We ran r2SCAN meta-GGA on barium manganese arsenide (BaMn2As2) (space group I4/mmm) and found that its largest site-resolved magnetic moment is 3.94 Bohr magnetons, its magnetization is 0.00 T and its E(lowest non-FM order) − E(FM) is -441.2 meV per magnetic atom. In experiments on it, the ordered moment is 3.9 μB (ThCr2Si2 type, for Mn). We ran r2SCAN+rVV10 on cesium ruthenate (Cs2RuO4) (space group C2/m) and found that its largest site-resolved magnetic moment is 0.79 Bohr magnetons, its magnetization is 0.00 T and its E(lowest non-FM order) − E(FM) is -3 meV per magnetic atom. When nickel chromium sulfide (NiCr2S4) (space group P2_1/m) is calculated with r2SCAN+rVV10, the mass density is 4.35 g/cm3, the formation energy with respect to competing phases is 49 meV per atom, the energy of cohesion is 4.39 eV per atom and the density of states at the Fermi level is 0.10 per eV per atom. When antiperovskite Sr3SnO is calculated with HSE06 hybrid DFT, the calculated minimum direct band gap is 0.18 eV, the mass density is 4.84 g/cm3 and the formation energy with respect to competing phases is -49 meV per atom. Measurements on Sr3SnO (Pm-3m) find a density of 4.78 g/cm³ (perovskite type). We ran r2SCAN meta-GGA on vanadium antimonate (VSbO4) (space group I4_1md) and found that its largest site-resolved magnetic moment is 1.51 Bohr magnetons, its magnetization is 0.35 T and its E(lowest non-FM order) − E(FM) is 2 meV per magnetic atom. When Li2TlBO3 (space group P-1) is calculated with r2SCAN meta-GGA, the formation enthalpy is -2.1 eV per atom. We ran r2SCAN meta-GGA on vanadium rhenium iron silicide (V3Re3FeSi) (space group R3m) and found that its incompressibility is 256 GPa. We ran r2SCAN+rVV10 on half-Heusler ErPdSb and found that its mass density is 9.59 g/cm3 and its formation energy with respect to competing phases is -152 meV per atom. When BaFeON (space group P3_1) is calculated with r2SCAN+rVV10, the calculated bandgap is 1.7 eV. When copper nickel gallium sulfide (CuNiGa4S8) (space group P-4) is calculated with r2SCAN meta-GGA, the mass density is 3.86 g/cm3, the formation energy with respect to competing phases is 78 meV per atom and the energy of cohesion is 3.76 eV per atom. We ran r2SCAN meta-GGA on TaWB2O8 (space group I-4m2) and found that its magnetic moment per atom is 0.0 Bohr magnetons per atom. When silver iron chloride (AgFeCl3) (space group Cc) is calculated with r2SCAN+rVV10, the largest site-resolved magnetic moment is 3.47 Bohr magnetons, the magnetization is 0.00 T and the E(lowest non-FM order) − E(FM) is -61 meV per magnetic atom. We ran GGA-PBE on Cs2CuNbSe4 (space group Fddd) and found that its atomic volume is 36 Å³/atom. In experiments on it, the volume is 33.39 Å³/atom (293 K, diffraction). We ran r2SCAN meta-GGA on LuAsTe (space group P4/nmm) and found that its rigidity modulus is 33 GPa and its Young's modulus is 84 GPa. We ran r2SCAN+rVV10 on lithium aluminum carbide (LiAlC) (space group P4/nmm) and found that its magnetic moment per atom is 0.0 Bohr magnetons per atom. When barium zinc nitride (Ba2ZnN2) (space group I4/mmm) is calculated with r2SCAN+rVV10, the formation enthalpy is -0.7 eV per atom. We ran HSE06 hybrid DFT on BaSr2BN3 (space group P4/mmm) and found that its calculated minimum direct band gap is 0.90 eV. When GdBiS3 (space group R3c) is calculated with r2SCAN+rVV10, the formation enthalpy is -1.4 eV per atom. We ran r2SCAN meta-GGA on half-Heusler HfIrSb and found that its calculated minimum direct band gap is 1.32 eV. We ran r2SCAN meta-GGA on Gd2O2(SO4) (space group C2/c) and found that its formation enthalpy is -2.9 eV per atom. When LuCd2 intermetallic (space group P6/mmm) is calculated with r2SCAN meta-GGA, the formation enthalpy is -0.3 eV per atom. When Na2ZrGe2O7 (space group P-1) is calculated with r2SCAN meta-GGA, the formation enthalpy is -2.4 eV per atom. When GdRh2GeSi (space group I4mm) is calculated with r2SCAN meta-GGA, the largest site-resolved magnetic moment is 7.14 Bohr magnetons, the magnetization is 0.00 T, the absolute value of the spin polarization at EF is 0.0 % and the E(lowest non-FM order) − E(FM) is -29 meV per magnetic atom. We ran r2SCAN+U on Na2CoSiO4 (space group Pc) and found that its magnetic moment per atom is 0.0 Bohr magnetons per atom.